Ca2SnO4 in Pbam; PBEsol; mean atomic volume 12.9 Å³ per atom [measured: volume = 13.02 Å³/atom (diffraction)]
trigonal sodium titanium fluoride Na2TiF6 in P-31m, no. 162; PET-MAD-S 1.6 (machine-learned potential); mean atomic volume 12.7 Å³ per atom [measured: Na2TiF6 (P-3m1): volume = 13.93 Å³/atom (diffraction)]